DFT results

Crystal; Symmetry; System; Theory; Remark; IP [eV]; measured
HfZrO4; Cmmm; (010) surface, 10.4 Å film; PBEsol; -; 6.77; -
InBP2; R3m; (11-20) slab, 5.4 Å thin film; PBE; -; 4.14; -
Hf2Zr2Se3S5; -; free-standing 2D crystal; r²SCAN; -; 6.33; -
tetragonal tungstic oxide; P4/ncc; (100) slab, 10.5 Å thin film; PBE; -; 8.41; -
orthorhombic tridymite (SiO2); C2221; (110) surface, 13.1 Å film; PBEsol; -; 6.49; SiO2 (amorphous): ionisation energy = 9.4 eV
zirconium oxide; P4_2/nmc; (100) slab, 5.4 Å thin film; PBE; -; 4.69; -
Al2BP3; I-4m2; (100) slab, 3.6 Å thin film; PBEsol; -; 5.30; -
tungsten telluride; -; neutral tungsten on the tellurium site in a sheet, 36-atom supercell; HSE06; -; 4.23; -
MoSSe; Pm; sheet, 1 layer; PBE+D3(BJ); doubtful; 6.01; -
alpha-GeSe; Pnma; sheet, 3 layers; HSE06@PBE; -; 4.82; GeSe (orthorhombic (GeS-type, Pnma)): ionisation energy = 5.47 eV (photoemission)
manganese pyrovanadate; C2/m; (110) slab, 5.0 Å thin film; PBEsol; -; 5.83; Mn2V2O7 (phase not stated): ionisation energy = 5.5 eV (n-type film, UPS)
tungsten diselenide; -; free-standing 2D crystal; WC; -; 5.30; -
Ga2AlAsSb2; Imm2; (100) slab, 4.3 Å thin film; PBE; -; 4.94; -
Bi2Sb2SeTe5; Pm; free-standing 2D crystal, layer count 2; PBE+D3(BJ); doubtful; 4.96; -
YAlO3; R-3c; (11-20) surface, 10.6 Å film; HSE06@PBE; -; 7.74; -
corundum-type indium sesquioxide; R-3c; (0001) slab, 12.1 Å thin film; HSE06@PBE; -; 7.53; In2O3 (Ia-3): ionisation energy = 8.15 eV
HfSnO4; Cmmm; (100) slab, 16.9 Å thin film; r²SCAN; -; 7.64; -
InGa2As2Sb; P3m1; (11-20) surface, 6.4 Å film; HSE06+D3(BJ); -; 5.31; -
indium monotelluride; P6_3/mmc; free-standing 2D crystal, 1 layer thick; LDA; -; 5.65; -
GeAsSe; -; neutral vacancy on the selenium sublattice in a sheet, 24-atom supercell; r²SCAN; doubtful; 5.87; -
MgBrI; -; tellurium substituting for iodine in a sheet, 1/12 substitution; HSE06; -; 6.16; -
zinc-blende cadmium(II) sulfide; -; (110) slab, 10.5 Å thin film; LDA; -; 6.17; CdS (phase not stated): ionisation energy = 6.7 eV (single crystal, (110) face, 1x1 surface)
Mg4ZnS5; C2/m; (100) surface, 10.6 Å film; r²SCAN; -; 5.09; -
ScInO3; R-3; (10-11) surface, 13.2 Å film; r²SCAN; -; 6.34; -
SnGeSSe; Pm; free-standing 2D crystal, 1 layer thick; LDA; doubtful; 4.65; -
InAlO3; C2/m; (100) slab, 6.3 Å thin film; PBEsol; -; 6.78; -
SnSiO4; P-421m; (100) surface, 6.7 Å film; PBE; -; 7.46; -
Pb4SSe3; P4/mmm; (110) slab, 12.1 Å thin film; HSE06; doubtful: the k-points may have missed a band edge, or a crossing of bands; 4.73; -
tungsten disulphide; -; free-standing 2D crystal; revPBE; -; 5.50; -
wurtzite CuCl; P63mc; (10-10) surface, 12.9 Å film; PBEsol; -; 5.37; -
Sn2STe; R-3m; (11-20) slab, 8.5 Å thin film; SCAN; -; 4.62; -
zinc-blende mercuric selenide; F-43m; (110) slab, 13.0 Å thin film; r²SCAN; -; 5.50; HgSe (F-43m): ionisation energy = 5.8 eV (photoelectric threshold)